First-principles data

PET-OMAD-S (machine-learned potential) gives WMo7N8 (P3m1) a lowest optical-branch frequency at the BZ center (negative for an imaginary mode) of -100.0 cm-1.

PET-OMAD-S (machine-learned potential) predicts that Cu2ZnZrS4 (I-42m) has a lowest optical-branch frequency at the BZ center (negative for an imaginary mode) of 75.88 cm-1.

PET-OMAD-S (machine-learned potential) predicts that GaBAs2 (R3m) (on the lattice of GaBP2) has a lowest optical-branch frequency at the BZ center (negative for an imaginary mode) of 52.86 cm-1.

PET-OMAD-S (machine-learned potential) predicts that Y2ScGaN4 (P4mm) (in the Y2ScInN4 lattice) has a lowest optical-branch frequency at the BZ center (negative for an imaginary mode) of -219.4 cm-1.

MACE-MPA-0 (machine-learned potential) predicts that Mg3ZnO4 (Cmmm) (biaxial ε∥ = -1%, (001) plane) has a lowest optical-branch frequency at the BZ center (negative for an imaginary mode) of 146.3 cm-1.

PET-OMat-S (machine-learned potential) gives Cd6SSe4Te (P3m1) a lowest optical-branch frequency at the BZ center (negative for an imaginary mode) of 20.00 cm-1.

PBEsol gives In2Cu (Fm-3m) (uniaxially strained by +1.6% along [001], zero transverse strain) a lowest optical-branch frequency at the BZ center (negative for an imaginary mode) of 114.8 cm-1.

SevenNet-l3i5 (machine-learned potential) gives ZnSn2PbO4 (I4mm) a lowest optical-branch frequency at the BZ center (negative for an imaginary mode) of 30.82 cm-1.

PBE gives HgZnSSe (R3m) (at a pressure of 1 GPa) a lowest optical-branch frequency at the BZ center (negative for an imaginary mode) of 31.84 cm-1.

SevenNet-l3i5 (machine-learned potential) gives cuprite-type Ag2O (Pn-3m) a lowest optical-branch frequency at the BZ center (negative for an imaginary mode) of 42.98 cm-1.

PET-MAD-S 1.6 (machine-learned potential) gives GeGa2Te4 (I-4m2) a lowest optical-branch frequency at the BZ center (negative for an imaginary mode) of -106.1 cm-1.

PBE+D3(BJ) predicts that bulk Janus 3R-MoSSe has a lowest optical-branch frequency at the BZ center (negative for an imaginary mode) of 206.2 cm-1.

CHGNet 0.3.0 (machine-learned potential) gives strontium (P63/mmc) a lowest optical-branch frequency at the BZ center (negative for an imaginary mode) of 30.79 cm-1.

As measured, Al0.5Ga0.5N (alloy, P63mc) has an electronic permittivity of 4.4 (film, in the basal plane, infrared ellipsometry). PBE gives GaAlN2 (P3m1) a lowest optical-branch frequency at the BZ center (negative for an imaginary mode) of 116.2 cm-1, an average ε∞ of 5.198, a polarization-averaged long-wavelength refractive index of 2.280 and a ne − no of 0.037.

revPBE predicts that MgCdZnO3 (P3m1) has a lowest optical-branch frequency at the BZ center (negative for an imaginary mode) of 54.80 cm-1.

PET-OMAD-S (machine-learned potential) gives La3Ge2N3O4 (Immm) a lowest optical-branch frequency at the BZ center (negative for an imaginary mode) of 61.09 cm-1.

PBEsol predicts that Ti2PdZn (P4/mmm) (biaxial ε∥ = -1%, (001) plane) has a lowest optical-branch frequency at the BZ center (negative for an imaginary mode) of 114.0 cm-1.

MACE-MPA-0 (machine-learned potential) gives HfNb3O8 (Pmmm) a lowest optical-branch frequency at the BZ center (negative for an imaginary mode) of 33.03 cm-1.

PBEsol gives Ga2S2Se (Imm2) (biaxial ε∥ = +2.4%, (100) plane) a lowest optical-branch frequency at the BZ center (negative for an imaginary mode) of 41.62 cm-1.

PBE predicts that Al2AsP (P-4m2) (-0.5% uniaxial strain parallel to [110]) has a lowest optical-branch frequency at the BZ center (negative for an imaginary mode) of 120.4 cm-1 and an average ε∞ of 8.792.

PBE predicts that Ga2Al3As5 (I-4m2) (biaxial ε∥ = -1.6%, (001) plane) has a lowest optical-branch frequency at the BZ center (negative for an imaginary mode) of 60.51 cm-1.

PBEsol predicts that InGaN2 (P3m1) (-1% uniaxial strain parallel to [11-20]) has a lowest optical-branch frequency at the BZ center (negative for an imaginary mode) of 104.4 cm-1.

PET-OMat-S (machine-learned potential) predicts that Pt3CoNi8 (Pmmm) has a lowest optical-branch frequency at the BZ center (negative for an imaginary mode) of 80.22 cm-1.

r2SCAN predicts that MoSiC2 (P3m1) has a lowest optical-branch frequency at the BZ center (negative for an imaginary mode) of 93.95 cm-1.